orthorhombic Ir12NiRu3 in Immm, no. 71 / PBEsol / volume: 13.7 Å³ per atom
hexagonal Zr6SnBi2 in P-62m, no. 189 / MACE-MPA-0 (machine-learned potential) / volume: 23.4 Å³ per atom
monoclinic ordered Ga0.6Al0.4P0.6Sb0.4 in Cm, no. 8 / PET-OMat-S (machine-learned potential) / volume: 24.4 Å³ per atom
Ca2Au3Al4Si2 in Cmmm / r2SCAN / volume: 19.5 Å³ per atom
IrCu7 in Pmmm / HSE06 / volume: 12.3 Å³ per atom
Ba2Y2Bi2S in I4/mmm / PBEsol / volume: 33.6 Å³ per atom
tetragonal InMn2Rh3 in P4/mmm, no. 123 / r2SCAN / volume: 14.9 Å³ per atom
ScTeCl in Pmmn / PET-MAD-S 1.6+D3(BJ) (machine-learned potential) / volume: 28.6 Å³ per atom
orthorhombic CsHO in Cmc21, no. 36 / PBEsol / volume: 17.5 Å³ per atom
cubic YU3Bi4 in Pm-3m, no. 221 / PBEsol / volume: 30.4 Å³ per atom
Pd3PtCu2Al2 in Fmm2 / PET-OMAD-S (machine-learned potential) / volume: 13.5 Å³ per atom
Ga2AlAs3 in P31m / HSE06 / volume: 22.9 Å³ per atom
hexagonal KLuO2 in P63/mmc, no. 194 / r2SCAN / volume: 15.2 Å³ per atom
tetragonal Ba2La4As3N2 in I4/mmm, no. 139 / PET-MAD-S 1.6 (machine-learned potential) / volume: 28.2 Å³ per atom
CaF2 in Fm-3m / PBEsol / volume: 13.3 Å³ per atom [expt.: volume = 13.58 Å³/atom (diffraction)]
PdNi2B in Cmcm / r2SCAN / volume: 10.3 Å³ per atom
rhombohedral Ge4P5N3 in R3, no. 146 / PET-OMat-S (machine-learned potential) / volume: 14.7 Å³ per atom
tetragonal ordered Ta1.75Nb0.25Au in I4mm, no. 107 / PET-MAD-S 1.6 (machine-learned potential) / volume: 17.7 Å³ per atom
rhombohedral cadmium sulfide (CdS) in R3m, no. 160 / r2SCAN / volume: 25.4 Å³ per atom [expt.: CdS (F-43m): volume = 24.81 Å³/atom (diffraction)]
tetragonal W4Pt4AgAu3 in I4mm, no. 107 / PBEsol / volume: 15.8 Å³ per atom
orthorhombic Yb3Co in Pnma, no. 62 / PET-OMat-S (machine-learned potential) (remark: doubtful: it relaxed to a cell whose proportions differ from the given one's by over 8%) / volume: 23.8 Å³ per atom
tetragonal AcZn2VN4 in I-42m, no. 121 / HSE06 / volume: 13.2 Å³ per atom
AgAuInBSe4 in I-4 / SCAN+rVV10 / volume: 22.7 Å³ per atom
orthorhombic sodium hydrogen selenide (NaHSe) in Ama2, no. 40 / PBEsol / volume: 21.3 Å³ per atom